Compound & Symmetry & Case & Theory & Atomic volume [A^3/atom] & lab value \\
\hline
Pb5C4Ge & Imm2 & - & DFT (r2SCAN) & 21.0 & - \\
Ga2GeSiO7 & Cm & - & DFT (PBEsol) & 10.9 & - \\
ThPd$_{2}$Si$_{2}$ & I4/mmm, No. 139 & (001) biaxial strain, ε = +1.6% & DFT (PBEsol) & 17.7 & - \\
GaScO$_{3}$ & R3c, No. 161 & - & DFT (PBEsol) & 10.6 & - \\
wurtzite AlSb & - & - & DFT-LDA & 28.8 & AlSb (F-43m): volume 28.86 Å³/atom (diffraction) \\
PbZnS$_{2}$ & P$\bar{4}$m2, No. 115 & - & PET-OMat-S (machine-learned potential) & 27.3 & - \\
WC-type NbN & P$\bar{6}$m2, No. 187 & - & SevenNet-0 (machine-learned potential) & 11.1 & volume 10.44 Å³/atom (diffraction) \\
cubic BaPbO$_{3}$ & - & - & PET-OMat-S (machine-learned potential) & 16.5 & BaPbO3 (C2/m): volume 15.47 Å³/atom (diffraction) \\
Sn$_{2}$CSi & P$\bar{4}$m2, No. 115 & - & DFT (r2SCAN) & 21.3 & - \\
hcp Cu & - & (0001) biaxial strain, ε = +0.8% & PBE+D3(BJ) & 11.5 & unstrained Cu (Fm-3m): volume 11.81 Å³/atom (diffraction) \\
CsRbCd$_{2}$F$_{6}$ & Fm$\bar{3}$m, No. 225 & -1% [111] uniaxial strain & PET-OMat-S (machine-learned potential) & 18.6 & - \\
Ba$_{2}$TiSnO$_{6}$ & Pmm2, No. 25 & - & SevenNet-l3i5 (machine-learned potential) & 14.0 & - \\
Sr$_{2}$AlNbO$_{6}$ & P4/mmm, No. 123 & - & PET-OMat-S (machine-learned potential) & 12.5 & - \\
SnPtS$_{4}$ & C2/m, No. 12 & (100) biaxial strain, ε = -2% & PBE+D3(BJ) & 20.2 & - \\
IrCuAl6 & P-6m2 & - & revPBE & 15.9 & - \\
B20 MnSi & P2$_{1}$3, No. 198 & +1% [110] uniaxial strain & DFT (PBE) & 11.7 & unstrained MnSi (P213): volume 11.82 Å³/atom (diffraction) \\
Hf$_{3}$Al$_{3}$C$_{5}$ & P6$_{3}$/mmc, No. 194 & (0001) biaxial strain, ε = -0.5% & DFT (PBEsol) & 11.7 & - \\
Ge$_{2}$SbGaTe$_{5}$ & P3m1, No. 156 & (0001) biaxial strain, ε = -0.5% & DFT-LDA & 26.6 & - \\
Sr$_{2}$CaTa$_{3}$O$_{9}$ & P4/mmm, No. 123 & - & MACE-MPA-0 (machine-learned potential) & 13.3 & - \\
AlGaPAs & Pmm2, No. 25 & - & vdW-DF2 & 24.0 & - \\
AsAlNP & R3m & - & PET-MAD-S 1.6 (machine-learned potential) & 16.7 & - \\
CSi3 & P3m1 & - & DFT (PBE) & 14.9 & - \\
Si$_{2}$GeSn & P3m1, No. 156 & - & LDA+SOC & 23.5 & - \\
RhCu$_{3}$ & Cmmm, No. 65 & (001) biaxial strain, ε = -0.75% & PET-OMAD-S (machine-learned potential) & 11.9 & - \\